Calculated properties

[r2SCAN] Na2MgNiF7 (space group Imma, #74): magnetic moment = 0.00 μB/atom
[PBE+U] Na3TlNi4F12 (space group Amm2, #38): magnetic moment = 0.00 μB/atom
[PBE] MnFe2Ni9 (space group P4/mmm, #123), +3% biaxial strain in the (110) plane, other dimensions held: magnetic moment = 1.20 μB/atom
[r2SCAN] SrVBi2 (space group I4/mmm, #139): magnetic moment = 0.75 μB/atom
[PBE] VPtS4 (space group P2/m, #10), at 1 GPa: magnetic moment = 0.18 μB/atom
[LDA+U] FeBr3 (space group R-3): magnetic moment = 0.00 μB/atom
[PBE] NbFeCoSi (space group F-43m, #216): magnetic moment = 0.49 μB/atom
[PBE] Mn3AlC (space group Pm-3m, #221), spins ferromagnetic: magnetic moment = 0.80 μB/atom [expt.: Mn3AlC (Pm-3m): saturation moment per atom 0.726 μB (powder, 77 K, Faraday balance)]
[PBEsol] VBiAl2O6 (space group R3, #146): magnetic moment = 0.20 μB/atom
[PBEsol] CoPt2Ni (space group Cmmm): magnetic moment = 0.86 μB/atom
[PBE+U] BaYNiF7 (space group C2/c, #15): magnetic moment = 0.20 μB/atom
[r²SCAN+rVV10] CoAgAl2 (space group P4/mmm, #123), on the lattice of CoCuAl2: magnetic moment = 0.16 μB/atom